Within DFT-HSE06, hexagonal AcHCl<sub>2</sub> (P6<sub>3</sub>/mmc) is found to have a computed E<sub>g</sub>^dir of 6.06 eV. rhombohedral Li<sub>7</sub>NbO<sub>6</sub> (R3) was studied in DFT-r2SCAN, where its volume equals 9.2 A^3/atom. AsHBr2 (P21) was studied in rVV10, where its computed bandgap energy equals 1.91 eV. trigonal Co<sub>2</sub>Ni<sub>7</sub>H (P-31m) was studied in DFT-r2SCAN, where its magnetization M equals 0.84 μB per atom. RbMnPO4 (Pna21) was studied in r²SCAN+U, where its computed E<sub>g</sub>^dir equals 3.61 eV. Experimentally, SrCN2 (R-3m) has a volume of 17.12 Å³/atom (293 K, diffraction). α-SrCN2 (Pnma) was studied in DFT-r2SCAN, where its volume equals 16.7 A^3/atom. When MnS (P63mc) is measured, the density is 3.248 g/cm³ (wurtzite). hexagonal MnS (P6<sub>3</sub>mc) was studied in DFT-HSE06, where its computed E<sub>g</sub>^dir equals 4.02 eV and its mass per unit volume equals 3.25 g/cc. KAu (F-43m) was studied in DFT-PBE, where its magnetization M equals 0.00 μB per atom.